First-principles data

formula  space group  system  functional  remark  result  observed
lanthanum tantalate  P2/c, no. 13  on the lattice of YTaO4  GGA-PBE  doubtful  harmonic average of the effective mass of holes over crystal directions 2.148 m_e  -
GaAl2P3  P3m1  -  PBE+D3  -  average volume per atom 20.6 Å³ per atom  -
AlBP₂  P3m1, no. 156  -  GGA-PBEsol  -  lowest optical phonon frequency at Γ (imaginary shown as negative) 119.8 1/cm  -
Cs₂PbSnCl₆  P4/mmm, no. 123  -  GGA-PBE  -  elastic stiffness constant C13 8.84 GPa; elastic stiffness constant C33 49.86 GPa; elastic stiffness constant C44 5.41 GPa  -
Co₂PtNi₂  R3m, no. 160  -  LDA (VWN)  -  total magnetic moment per atom 0.98 μB/atom  -
1T-nickel ditelluride  -  -  PBE+D3(BJ)  -  average volume per atom 21.8 Å³ per atom  volume = 22.94 Å³/atom (diffraction)
PbSi₂N₄  P2₁/m, no. 11  -  GGA-PBE  doubtful: it includes the strain energy of another functional's geometry  formation energy -0.26 eV/atom  -
bcc lead  -  -  r²SCAN  -  average volume per atom 30.8 Å³ per atom  Pb (Fm-3m): volume = 30.32 Å³/atom (diffraction)